Computed values

Calculations on MgPt2Sn [I4/mmm] with GGA-PBEsol yield a theoretical band gap of 0.00 eV.
With r²SCAN, we obtain for 9R-ZnS [R3m] a static dielectric constant κ of 8.4. When ZnS (sphalerite, F-43m) is measured, the static permittivity is 8.3 (at 10^12 Hz).
With r²SCAN, we obtain for GaAl2BSb4 [Pmm2] (remark: without LO-TO splitting) a highest Γ-point phonon frequency of 511 1/cm.
Calculations on CoCr2SnO6 [R3] with HSE (remark: doubtful) yield a harmonic average of the effective mass of holes over crystal directions of 7.520 m0.
Calculations on cubic MoCr2Al [Fm-3m] with GGA-PBEsol yield a ΔHf of -0.01 eV per atom.
With r²SCAN, we obtain for cubic MnZn3Se4 [P-43m] an electron effective mass of 0.16 m0.
With HSE, we obtain for MgTe [P42/mnm] an atomic volume of 35.2 Å³/atom. Experimentally, MgTe (P63mc) has a volume of 33.00 Å³/atom (diffraction).
With GGA-PBEsol, we obtain for monoclinic InAl3Ga2N6 [Cm] (remark: without LO-TO splitting) a highest Γ-point phonon frequency of 737 1/cm.
Calculations on Au2N2C2SO [Pm] (+1% biaxial strain in the (001) plane) with PET-OMat-S+D3(BJ) (machine-learned potential) yield an atomic volume of 18.0 Å³/atom.
With PET-OMat-S (machine-learned potential), we obtain for orthorhombic VZn5 [Cmmm] a bulk modulus B of 95 GPa.
Calculations on tetragonal Ca3AuIn2 [P4/mmm] with r2SCAN+D3(BJ)-ATM yield an atomic volume of 26.1 Å³/atom.
With MS2, we obtain for trigonal WVS3Se [P3m1] (+1% biaxial strain in the (0001) plane) a net spin moment of 0.16 Bohr magnetons per atom.
Calculations on orthorhombic Fe2Pd4CuPt [Cmmm] (at 4 GPa) with r²SCAN yield a theoretical band gap of 0.00 eV.
With r²SCAN, we obtain for rhombohedral CsClF6 [R-3] (+0.8% biaxial strain in the (0001) plane) (remark: without LO-TO splitting) a highest Γ-point phonon frequency of 579 1/cm.
With GGA-PBEsol, we obtain for monoclinic CdZn3S3Te [Cm] an atomic volume of 22.5 Å³/atom.
With AM05+U, we obtain for rhombohedral BeZn3S4 [R3m] (remark: doubtful: it includes the strain energy of another functional's geometry) a relative total energy (P-43m phase taken as zero) of 13.82 meV/atom.
Calculations on B33 HfNi [Cmcm] with r²SCAN yield a theoretical band gap of 0.00 eV.
Calculations on tetragonal InGaAl2N4 [I-4] (+3% biaxial strain in the (001) plane) with GGA-PBEsol yield a lowest Γ-point phonon frequency excluding acoustic modes (imaginary reported as negative) of 179.4 1/cm.
With evGW0@r2SCAN, we obtain for tetragonal KAgAl2S4 [I-42m] a theoretical band gap of 3.57 eV.
With MACE-MPA-0 (machine-learned potential), we obtain for cubic Ba2RuZnO6 [Fm-3m] (remark: not the ground state) a bulk modulus B of 118 GPa.
Calculations on ferroelectric orthorhombic ZrO2 (+3.6% shear strain between [001] and [010]) with rigid-ion Morse (force field) yield an elastic strain energy of 6.538 meV/atom and a stress in shear of 5.083 GPa.
Calculations on tetragonal TaRhNi2 [P4/mmm] with SevenNet-l3i5 (machine-learned potential) yield a Hill-averaged shear modulus GH of 65.62 GPa, a modulus of elasticity (Hill average) of 180.3 GPa, a C11 of 329.4 GPa, a C12 of 209.3 GPa, a C13 of 196.7 GPa and a C33 of 289.3 GPa.
Calculations on rhombohedral NaIrF6 [R-3] with BLYP+SOC yield a net spin moment of 0.16 Bohr magnetons per atom.
Calculations on triclinic RbHgBiBr3Cl3 [P1] with r²SCAN yield an electron effective mass of 0.94 m0.